Benchmark for Pb2Bi2Te5 (P-3m1)

Lattice constant a: calculated: rev-vdW-DF2 4.487 Å; rVV10 4.549 Å; r²SCAN+rVV10 4.454 Å | experiment: 4.46 Å (hexagonal); 4.42 Å
Lattice constant c: calculated: rVV10 18.39 Å; r²SCAN+rVV10 18.43 Å; rev-vdW-DF2 18.2 Å | experiment: 17.5 Å (hexagonal)
Formation energy: calculated: rVV10 -0.249 eV/atom; r2SCAN meta-GGA -0.311 eV/atom; optB88-vdW -0.29 eV/atom; vdW-DF3-opt2 -0.291 eV/atom; HSE06+D3 -0.334 eV/atom; r²SCAN+rVV10 -0.301 eV/atom; rev-vdW-DF2 -0.244 eV/atom; DFT-LDA -0.226 eV/atom | experiment: -225 kJ/mol, or -0.259 eV/atom (formation enthalpy)